Simulation summary

- aluminium niobate in P2/c, No. 13: r²SCAN atomic volume 10 Å³/atom
- LiBaSb(101̄0) slab in P6₃/mmc, No. 194: r²SCAN surface energy per unit area 0.5 J m⁻²
- Ag2MgSnS4 in P-42m: HSE06 HSE06 hole complexity factor 1.5, smallest principal hole effective mass (HSE06) 1.10 mₑ, HSE06 hole effective mass along the heaviest direction 1.26 mₑ, smallest HSE06 direct gap between the top two valence bands near the band edge 0.03 eV, assured p-type complexity factor at the HSE06 level 1.5, assured hole DOS mass mdh calculated with the HSE06 hybrid functional 1.58 mₑ
- LaMn₄Al₈ in I4/mmm, No. 139: r²SCAN net magnetic moment μ 0.0 μB per atom
- beta-NaFeO2-type magnesium silicon nitride, temperature: 900, bands: hse06, carriers: holes, doping: 19: phonons at Γ and the response to a field (r2SCAN) DC dielectric constant specified in the AMSET settings 8.3, effective energy of the polar optical phonons 102 meV
- Zr₄CuO₂ in Cmcm, No. 63: PBEsol B0 177 GPa
- Ba₂As in R3̄m, No. 166: r2SCAN+rVV10 B0 13 GPa
- LaSc₃Te₆ in P2₁/m, No. 11: HSE06 calculated energy band gap 0.5 eV
- Lu₂UO₆ in P2/c, No. 13, temperature: 900, bands: hse06, carriers: electrons, doping: 19: phonons at Γ and the response to a field (r2SCAN) DC dielectric constant specified in the AMSET settings 24.8, effective energy of the polar optical phonons 64 meV
- Li₂Ca₆Zn(001) slab in Fmmm, No. 69: r²SCAN surface energy per unit area 0.5 J m⁻²
- DyTiFe₅Co₆(112) slab in Imm2, No. 44: r²SCAN surface energy per unit area 2.2 J m⁻²
- ZnAl2 in P-3m1: r2SCAN with the coupling to phonons Sommerfeld constant from r2SCAN with any spin-orbit coupling correction included 3.57 mJ/(mol K²)
- KGaSb₄ in Pnma, No. 62: AMSET without the carriers' screening of phonons (r2SCAN's bands fitted to HSE06's, with spin-orbit coupling) thermoelectric power from AMSET for 10¹⁹ electrons/cm³ at 900 K -328 μV/K, polar optical phonon scattering rate of electrons in the pure crystal at 900 K 58.4 per ps
- MoNi₅Cu₂(116) slab in I4/mmm, No. 139, no spin: r²SCAN vacuum work function 4.8 eV
- Ti2MoTl in P4/mmm: r²SCAN calculated energy band gap 0.0 eV
- CaIrO3-type iron sesquioxide: r2SCAN+U (remark: without LO-TO splitting) highest optical phonon frequency at Γ 625 cm^-1; vs experimental value: Fe2O3 (corundum-type alpha, R-3c): highest zone-centre phonon 610 cm⁻¹ (powder, Raman spectroscopy)
- Sc6FeAs2 in P-62m, (11-20) surface: r2SCAN+rVV10 surface energy per unit area 1.3 J m⁻²
- MoCoB in Pnma, (102) surface, no spin: r²SCAN surface energy per unit area 3.8 J m⁻²
- ScInTe₃ in R3m, No. 160, gap: own: r2SCAN with the gap of HSE06, with independent particles maximum principal long-wavelength index of refraction 3.07, E0 (Wemple-DiDomenico model) 3.5 eV
- soluble anhydrite (calcium sulphate) in P6₂22, No. 180: r²SCAN mass density 2.55 g cm⁻³, signed distance to the hull of all other phases (positive above) 13 meV/atom, cohesive energy 5.11 eV/atom; vs experimental value: density 2.5 g/cm³ (α-anhydrite III); CaSO4 (Cmcm): cohesive energy 2887.8 kJ/mol (298 K, standard enthalpy of atomisation)
- Mg₃RuO₆ in R3̄, No. 148: r²SCAN atomic volume 11 Å³/atom
- CdI2-type silicon disulfide: r2SCAN+rVV10 mass density 2.79 g cm⁻³, signed distance to the hull of all other phases (positive above) 98 meV/atom, cohesive energy 4.31 eV/atom; vs experimental value: SiS2 (Ibam): cohesive energy 4.21 eV per atom (heats of formation); SiS2 (orthorhombic, Ibam): density 2.02 g/cm³
- RaGe₇N₁₀ in Pc, No. 7: r²SCAN shear elastic modulus 76 GPa, elastic modulus (E) 192 GPa
- MoPt₄ in Immm, No. 71: r²SCAN ΔEf -0.2 eV/atom